Computed values

Compound; Symmetry; Case; Method; Remark; Result; experiment
C1 Ge3; P-4m2; -; DFT (LDA); -; K_0 111 GPa; -
KNbO3; Amm2; -; DFT-PBEsol; -; calculated E_g^dir 3.030 eV; -
scandium gallium carbide (ScGa3C3); P-6m2; -; DFT (LDA); -; electronic DOS in a window of about ±0.2 eV centered on the Fermi energy 0.551 states/eV per atom; -
orthorhombic SnSe; Pnma; shear strain of +1.5% between the [001] and [100] directions; DFT (LDA); -; electron band mass 0.14 m0; -
TaNb3O8; C2/m; -2% uniaxial strain along [100]; revPBE; -; calculated E_gap 0.00 eV; -
RuCoNi; I4mm; on the lattice of FeCoNi; DFT-PBEsol; -; "ab-plane ρ × λ 3.959 10⁻¹⁶ Ω m²; bulk resistivity × MFP, c direction 6.611 10⁻¹⁶ Ω m²"; -
chromium selenide (CrSe2); -; two-dimensional structure; DFT-PBE; -; electron work function 5.53 eV; -
Ba2 O8 Si2 Ti1; P4bm; (001) biaxial strain, ε = +1.5%; DFT-r2SCAN; doubtful; electron band mass 3.12 m0; -
C1 Hf1 N2 Ti2; Imm2; -; DFT-r2SCAN; doubtful: it includes the strain energy of another functional's geometry; ΔE_f -1.70 eV per atom; -
C15 ScAl2; -; -; DFT-PBEsol; -; "polycrystalline shear modulus in the Voigt-Reuss-Hill approximation 73.59 GPa; Hill Young's modulus E_H 174.6 GPa; elastic constant C11 199.3 GPa; elastic constant C12 39.45 GPa; elastic constant C44 69.64 GPa; VRH Poisson's ratio 0.186"; -
stannite-type Cu2ZnSnSe4; -; (100) biaxial strain, ε = +0.5%; PET-MAD-S 1.6 (machine-learned potential); without LO-TO splitting; highest Γ-point phonon frequency 215 cm⁻¹; unstrained Cu2ZnSnSe4 (I-4): highest zone-centre phonon = 236 cm⁻¹ (powder, Raman)
CsCl-type LaHg; Pm-3m; (001) biaxial strain, ε = +1.5%; CHGNet 0.3.0 (machine-learned potential); -; "strain-induced change in total energy 0.206 meV/atom; half-trace of the in-plane stress tensor (compression negative) 0.144 GPa"; -
Ge2SiN4; Imma; -; DFT-PBE; -; electron band mass 0.41 m0; -
Ni; I4/mmm; -; DFT-PBE; -; atomic volume 10.8 A^3/atom; Ni (Fm-3m): volume = 10.94 Å³/atom (diffraction)
Mn-Ga-Sn compound Mn6GaSn; P-6m2; ferromagnetically ordered; MS2; -; total magnetic moment per atom 1.31 μB per atom; -
GaAlN2; R3m; +1.5% uniaxial strain along [11-20]; DFT-PBEsol; -; "cell length a 3.137 Å; cell parameter along the c axis 15.34 Å; D_calc 4.706 g/cc; average nearest-neighbor distance 1.906 Å; smallest first-neighbour distance of gallium 1.937 Å; longest Ga–X distance (X = first-shell neighbor) 1.958 Å"; -
Sb2 Se3; -; two-dimensional structure; DFT-r2SCAN; -; CBM depth below vacuum 4.41 eV; -
titanium molybdenum rhenium sulfide (TiMo2ReS8); P3m1; at the lattice parameters of ZrMo2ReS8; DFT-r2SCAN; -; total magnetic moment per atom 0.06 μB per atom; -
N1 O1 Sc1 Ta1; P-6m2; -; DFT-PBE; doubtful: it includes the strain energy of another functional's geometry; ΔE_f -1.83 eV per atom; -
platinum indium arsenide (Pt8In2As); P4/mmm; -; DFT-PBE; -; atomic volume 16.8 A^3/atom; -
hafnium tungsten nitride (Hf2WN3); Immm; external pressure of 12 GPa; DFT-PBE; -; atomic volume 10.8 A^3/atom; -
magnesium zinc oxide (MgZn2O3); Imm2; -1.2% [001] uniaxial strain; vdW-DF2; -; atomic volume 12.9 A^3/atom; -
Al1 B3 N4; Pmm2; external pressure of 1.5 GPa; r²SCAN+D3(BJ); -; calculated E_gap 3.01 eV; -
Li-Ca-Pb compound LiCaPb2; F-43m; -; DFT-PBE; -; "electronic DOS in a window of about ±0.2 eV centered on the Fermi energy 0.441 states/eV per atom; avg. Fermi velocity v_F 6.113 10⁵ m/s"; -